Simulation summary

Q: What does DFT (r2SCAN) give for alpha-molybdenum monoboride?
A: The volume is 10.3 Å³ per atom.
Experimentally, MoB (I41/amd) has a volume of 10.23 Å³/atom (diffraction).

Task: estimate the r2SCAN+U result for cobalt orthotitanate (space group Imma).
Answer: volume 10.8 Å³ per atom

Q: What does DFT (r2SCAN) give for monoclinic nickel diphosphide (space group C2/c)?
A: The volume is 14.7 Å³ per atom.
Measurements on it find a volume of 14.59 Å³/atom (diffraction).

Task: estimate the DFT (r2SCAN) result for sodium hexafluorostannate (space group P42/mnm).
Answer: volume 14.2 Å³ per atom

Q: What does DFT (r2SCAN) give for ordered Mg0.5Zn0.5O (space group P3m1)?
A: The volume is 10.7 Å³ per atom.

Q: What does DFT (r2SCAN) give for K4Zr5O12 (space group P-3m1)?
A: The volume is 14.7 Å³ per atom.
When it is measured, the volume is 14.58 Å³/atom (diffraction).

Task: estimate the DFT (r2SCAN) result for ZnSc2O4 (space group Fd-3m).
Answer: volume 11.9 Å³ per atom

Task: estimate the DFT (r2SCAN) result for LiFeAs (space group P4/nmm).
Answer: volume 15.7 Å³ per atom
In experiments on it, the volume is 14.94 Å³/atom (100 K, diffraction).